formula, symmetry, theory, remark, formation energy per atom [eV atom⁻¹], expt.
cubic PtIrSi, "F-43m, No. 216", DFT-LDA, -, -0.7, -
monoclinic Li2SiO3, "Cc, No. 9", DFT-LDA, doubtful: it includes the strain energy of another functional's geometry, -2.7, "Li2SiO3 (Cmc21): formation enthalpy = -1648 kJ/mol (powder, 298.15 K, hydrofluoric acid solution calorimetry)"
monoclinic Ag2Al2SSe3, "C2, No. 5", DFT-LDA, -, -0.6, -
cubic CeAu2Al, "Fm-3m, No. 225", r2SCAN meta-GGA, doubtful, -0.6, -
Ba2Zn3S5, Cmmm, r2SCAN meta-GGA, -, -1.3, -
monoclinic Si3GeS4, "Cm, No. 8", DFT-LDA, -, -0.5, -
tetragonal HfRuGa5, "P4/mmm, No. 123", r2SCAN meta-GGA, -, -0.4, -
trigonal Hg2Cd2S3Se, "P3m1, No. 156", r2SCAN meta-GGA, -, -0.5, -
tetragonal LaTi2NiPd, "I4mm, No. 107", HSE06 hybrid DFT, -, -0.3, -
orthorhombic CsNa2Bi, "Pmmn, No. 59", PET-MAD-S 1.6 (machine-learned potential), -, -0.5, -
MoMn3Ge2C2, P3m1, r2SCAN+rVV10, -, -0.1, -
cubic In2MnCuF6, "Fm-3m, No. 225", DFT (PBEsol), -, -1.8, -
cubic Cs3SO4H, "P-43m, No. 215", MS2, -, -1.6, -
rhombohedral GaAl4As3N2, "R3m, No. 160", PET-OMAD-S (machine-learned potential), -, -0.4, -
triclinic AlPS2Se2, "P1, No. 1", MS2, doubtful: it includes the strain energy of another functional's geometry, -0.5, -
Al4B2N4AsP, Cm, SCAN, doubtful: it includes the strain energy of another functional's geometry, -0.9, -
orthorhombic WTa2Ru5, "Fmm2, No. 42", DFT (PBEsol), -, -0.1, -
trigonal TiSn3SSe7, "P3m1, No. 156", DFT-LDA, -, -0.5, -
tetragonal Ti3NbMoSi3, "P4mm, No. 99", r2SCAN meta-GGA, -, -0.4, -
tetragonal LiGa3As2Te2, "P-4m2, No. 115", SCAN+rVV10, -, -0.5, -
orthorhombic Rb2PdAs2, "Cmcm, No. 63", rMS-RPBEl, -, -0.5, -
SrAg2Zn2, I4/mmm, DFT (PBEsol), -, -0.2, -
LiNi2Au9, P-3m1, HSE06 hybrid DFT, -, 0.0, -
Pb8S3Se4Te, R3m, PET-MAD-S 1.6 (machine-learned potential), -, -0.7, -